DFT results

| Formula | Symmetry | System | Theory | Remark | Result | experimental value |
|---|---|---|---|---|---|---|
| ordered Ga₀.₁₂₅Al₀.₈₇₅N | Cmmm | biaxially strained by -2% in the (001) plane | r²SCAN | - | cell parameter a 5.627 Å; b 15.92 Å; cell parameter along the c axis 2.888 Å; D_calc 4.758 g/cm³; average nearest-neighbor distance ⟨dNN⟩ 1.977 Å; shortest Al nearest-neighbour distance 1.961 Å | - |
| Sr₂PtH₄ | I4/mmm | biaxially strained by -1% in the (001) plane | HSE | - | V/N 14.6 Å³ per atom | - |
| orthorhombic tungsten diphosphide | - | biaxially strained by +2% in the (001) plane | GGA-PBEsol | - | V/N 14.8 Å³ per atom | unstrained WP2 (Cmc21): volume = 14.64 Å³/atom (diffraction) |
| ordered Cs₀.₂₅Rb₀.₂₅K₀.₅Br | P2/m | - | GGA-PBEsol | - | static dielectric constant ε0 5.6 | - |
| ordered W₀.₅Mo₀.₅Si₂C₃ | P3m1 | - | r²SCAN | - | density of states within about 0.4 eV of the Fermi energy 0.290 states/eV per atom | - |
| TaNi₆Al | P4/mmm | - | PBEsol+DMFT | - | highest long-lived on-site d-electron moment in the paramagnetic (PM) phase 0.034 μ_B; largest equal-time local magnetic moment of any d shell 1.030 μ_B; m*/m_band 1.233 | - |
| InGa2Bi3 | I-4m2 | - | BLYP | - | E_form -0.09 eV atom⁻¹ | - |
| In4SnS3 | I4/mmm | on the lattice of In4GeS3 | HSE | - | density of states within about 0.2 eV of the Fermi energy 0.220 states/eV per atom | - |
| WAlSe₃S | Amm2 | - | SevenNet-l3i5 (machine-learned potential) | - | maximum zone-centre vibrational frequency of the computational cell 377.1 1/cm | - |
| HfTiSi | Ima2 | - | HSE | - | V/N 17.0 Å³ per atom | - |
| TiVO3 | R3c | - | HSE | not the ground state | largest atomic spin magnetic moment 2.246 μ_B; E_mix (ref. V₂O₃ and Ti₂O₃, both R3̄c) -51.95 meV/atom | - |
| ordered AgIn₀.₅Ga₀.₅SeTe | C2 | - | MS-PBEl | - | V/N 29.6 Å³ per atom | - |
| ScNaTe₂ | P3̄m1 | - | LDA | - | calculated band gap Eg 0.42 eV | ScNaTe2 (R-3m): band gap = 1.2 eV (powder, optical absorption) |
| Ge₂C₃ | I4̄m2 | - | TM | - | V/N 10.5 Å³ per atom | - |
| Ba₂CdWO₆ | I4/m | - | r²SCAN | - | D_calc 7.534 g/cm³; average nearest-neighbor distance ⟨dNN⟩ 2.138 Å; cell parameter a 5.905 Å; cell parameter along the c axis 8.431 Å; mean distance between the cadmium site and the 6 closest atoms 2.280 Å | - |
| CaTlI₃ | P2₁/m | - | LDA (VWN) | - | calculated band gap Eg 2.89 eV | - |